DFT results

According to r²SCAN+rVV10, In3AgK2Se6 in C2/c has a cell volume per atom of 30 Å³ per atom. As measured, In3AgK2Se6 (C2/c) has a volume of 29.69 Å³/atom (293 K, diffraction).
At the DFT-r2SCAN level, Zr4CoCu in P4/mcc shows a cell volume per atom of 19 Å³ per atom.
At the r²SCAN+rVV10 level, C22H30FeO4 in P-1 shows a cell volume per atom of 8 Å³ per atom.
At the DFT-r2SCAN level, Al4PdIrY2 in Amm2 shows a cell volume per atom of 19 Å³ per atom.
According to DFT-r2SCAN, Ni6B2P in Immm has a cell volume per atom of 9 Å³ per atom.
At the r²SCAN+rVV10 level, AlNaRb2P2 in Ibam shows a cell volume per atom of 26 Å³ per atom.
According to r²SCAN+rVV10, LiHgI3 in Cmc21 has a cell volume per atom of 35 Å³ per atom.
At the r²SCAN+rVV10 level, C2H8N4O4S2 in P-1 shows a cell volume per atom of 9 Å³ per atom. Experimentally, it has a volume of 10.07 Å³/atom (295 K, diffraction).